According to DFT-PBE, ZnLi2Si (P63/mmc) has a shear modulus of 42 GPa and a modulus of elasticity of 96 GPa.

According to r2SCAN+U+rVV10, VTl2LiCl6 (P-3m1) has an enthalpy of formation of -1.5 eV atom⁻¹.

According to r2SCAN+rVV10, MoCl3 (R-3) has a magnetic moment per atom of 0.0 μB per atom.

At the hybrid DFT (HSE06) level, Hg3Se2Cl2 (I213) shows a computed E_gap of 2.9 eV. Measurements on it find a band gap of 3.2 eV (diffuse reflectance).